According to r2SCAN linear response, Fe3CrO6 (Cm) (transition: Curie) has a Weiss constant θ from linear-response J_ij of -1369 K.
According to r2SCAN+rVV10, YCl3 (C2/m) has a calculated minimum vertical gap between the valence and conduction bands of 5.12 eV.
According to r2SCAN+rVV10, ScZnPS (P63mc) has a density ρ of 3.76 g cm⁻³, a formation energy with respect to competing phases of 31 meV atom⁻¹ and a cohesive energy of the solid of 4.44 eV per atom.
According to rev-vdW-DF2, LaRuSi (P4/nmm) has a mean atomic volume of 21 Å³/atom. In the lab, LaRuSi (P4/nmm) shows a volume of 20.92 Å³/atom (diffraction).
At the PBE level, Cs2LiGdI6 (P63mc) shows a formation energy from the elements of -1.4 eV per atom.
According to HSE06, double perovskite Ba2MnWO6 has a calculated minimum vertical gap between the valence and conduction bands of 3.19 eV.
According to r2SCAN+rVV10, harmonic, Cs4KBr5 (R-3m) has a lowest Γ-point optical phonon frequency (r2SCAN, negative if imaginary) of 27 1/cm, a highest zone-centre mode frequency from r²SCAN, neglecting LO–TO splitting of 134 1/cm, a DFT (r2SCAN) frequency of the lowest-lying period-doubling lattice mode (imaginary taken as negative) of 14 1/cm, a most negative vibrational frequency with the r2SCAN meta-GGA (0 if all frequencies are real) of 0 1/cm, a max. phonon freq. (r2SCAN) of 140 1/cm and a first moment of the normalized r2SCAN phonon density of states of 68 1/cm.
According to r2SCAN, NpCu2Si2 (I4/mmm) (no spin) has a formation energy from the elements of -0.1 eV per atom.